r2SCAN run on Cu2GaTe3 [Cc], (13-3) face finished: specific surface energy = 0.42 J m-2
r2SCAN run on Nd2Tc2O7 [Fd-3m], (210) face (remark: may be polar) finished: specific surface energy = 1.82 J m-2
HSE06 run on silver tetraiodobismuthate (AgBiI4) [Imma] finished: calculated direct band gap = 2.10 eV [measured: AgBiI4 (alloy, Fd-3m): smallest direct gap 1.8 eV (film, UV-vis absorption)]
revTPSS run on BaCu3Si2 [C2/m] finished: atomic volume = 17.3 A^3/atom
r2SCAN run on SrSmAlO4 [I4mm] (remark: 4f moments left out) finished: net magnetization = 0.00 μB per atom
r²SCAN+rVV10 run on MgHgO2 [R-3m] finished: bulk modulus B0 = 112 GPa
r²SCAN+rVV10 run on KSmTe2 [R-3m] (remark: 4f moments left out) finished: net magnetization = 0.00 μB per atom
r2SCAN run on Ta5VC6 [C2/m] finished: atomic volume = 10.9 A^3/atom
r²SCAN+rVV10, against HSE06's band edges run on MgZn4Te5 [P3m1], As atom occupying a Te lattice site finished: acceptor level above the VBM = 0.60 eV, ionisation energy of the defect's deepest level with respect to the closer band edge = 0.60 eV, photon energy ħω_max at the maximum of the defect emission band = 1.28 eV, classical energy barrier to non-radiative capture at the defect = 0.99 eV
r²SCAN+rVV10 run on Tl2MgSe2 [R-3m], element: Se finished: Se vacancy formation energy E_vac at the surface = 3.18 eV
r²SCAN+U run on CrGeO4 [Cmmm], neutral Cr vacancy finished: vacancy-induced change in total magnetic moment = -6 μB
r2SCAN run on SrCu3Sb2 [C2/m] finished: net magnetization = 0.00 μB per atom
r2SCAN run on Lu7Pt3 [P6_3mc] finished: maximum local magnetic moment = 0.15 μB, magnetic polarization J = 0.08 T, magnitude of the spin polarisation P at the Fermi energy = 35 %
r²SCAN+rVV10 run on strontium dialuminate (SrAl4O7) [C2/c], (111) face finished: ionisation energy = 5.78 eV
r²SCAN+rVV10 run on Zn4TeSe3 [P-43m] finished: net magnetization = 0.00 μB per atom
r2SCAN run on Sr2NiGa [Amm2] finished: bulk modulus B0 = 31 GPa
r2SCAN run on SrCu5Al7 [Imm2] finished: average vacancy-set energy = 1.14 eV
r²SCAN+rVV10 run on Ba4SnS5 [I4/m] finished: heat of formation = -2.02 eV/atom
r2SCAN run on Zr7Te [Fm-3m] finished: net magnetization = 0.00 μB per atom
r²SCAN0 run on Sr2Zr7O16 [R-3] finished: net magnetization = 0.00 μB per atom
r2SCAN run on Ho4Ni10Ga21 [C2/m] finished: atomic volume = 15.0 A^3/atom [measured: volume 15.07 Å³/atom (diffraction)]
r2SCAN run on Ti3MoRe2 [Cmmm], (131) face finished: vacuum work function = 4.63 eV
r²SCAN+rVV10 run on MgGe2Se4 [R3m] finished: mass density = 4.95 g/cm^3, crystal binding energy relative to isolated atoms = 3.43 eV/atom, density of states at the Fermi energy = 0.407 per eV per atom
r2SCAN run on PdSn [Pnma], (102) surface finished: vacuum work function = 4.40 eV
r2SCAN run on CaAl5 [P6/mmm] finished: current spin polarization P (majority minus minority) = 0.00 %, min. plasma freq. over all directions = 6.03 eV, max. eigenvalue of the ωp tensor = 7.59 eV, resistivity scaling figure of merit ρ0 × λ = 11.3 10⁻¹⁶ Ω m², ρ × λ (best axis) = 8.8 10⁻¹⁶ Ω m², resistivity scaling figure of merit ρ0 × λ (worst axis) = 13.1 10⁻¹⁶ Ω m²
r2SCAN run on niobium diarsenide (NbAs2) [C2/m], (40-1) face finished: vacuum work function = 4.98 eV
r2SCAN run on titanium diarsenide (TiAs2) [Pnnm], (100) face finished: specific surface energy = 0.92 J m-2
r²SCAN, against HSE06's band edges run on BaSr2O3 [P-3m1], Na atom occupying a Sr lattice site finished: ionisation energy of the defect's deepest level with respect to the closer band edge = 0.82 eV, acceptor level above the VBM = 0.82 eV
r2SCAN run on LiBa16Cu31O32 [C2/m], (10-1) surface finished: specific surface energy = 0.66 J m-2
r²SCAN+rVV10 run on ThOsB4 [Cmmm], NM calculation finished: atomic volume = 11.0 A^3/atom
r²SCAN+rVV10 run on Ag8In7ZrTe8Se8 [C2], (10-1) surface finished: specific surface energy = 0.41 J m-2
HSE06 run on antimony oxysulfide (Sb2OS2) [P4/nmm] finished: calculated direct band gap = 0.46 eV